Computed values

Formula & Symmetry & System & experiment & Theory & Volume [Å³/atom] \\
\hline
InIr$_{4}$Sr$_{2}$Ge$_{3}$ & P-4m2, No. 115 & - & - & DFT-r2SCAN & 19 \\
Sr4AgAuO6 & Cmcm & at 20 GPa & - & DFT-PBEsol & 13 \\
ZrLaN$_{2}$ & R-3m, No. 166 & - & - & rev-vdW-DF2 & 15 \\
InAl$_{3}$Ru$_{2}$Ag & Amm2, No. 38 & - & - & DFT-r2SCAN & 15 \\
MnFe6Pt & Pmm2 & - & - & PET-OMat-S (machine-learned potential) & 12 \\
AuLaGe & P6$_{3}$/mmc, No. 194 & - & AuLaGe (P63mc): volume 23.45 Å³/atom (diffraction) & DFT-r2SCAN & 24 \\
hafnium tetrachloride & P2/c, No. 13 & under biaxial strain of -2% in the (001) plane & unstrained HfCl4 (P2/c): volume 27.35 Å³/atom (diffraction) & rev-vdW-DF2 & 26 \\
Al$_{2}$Ir$_{2}$FeMnHf$_{2}$ & P-4m2, No. 115 & - & - & PET-OMat-S (machine-learned potential) & 15 \\
Co$_{11}$Ir & P-62m, No. 189 & - & - & SevenNet-l3i5 (machine-learned potential) & 11 \\
ordered Sn$_{1.5}$SiGe$_{0.5}$N$_{4}$ & Cm, No. 8 & at a pressure of 2.5 GPa & - & DFT-PBEsol & 11 \\
FeCrW & Imma, No. 74 & - & - & PET-OMat-S (machine-learned potential) & 13 \\
ZrTaV4 & Cm & - & - & PET-OMAD-S (machine-learned potential) & 15 \\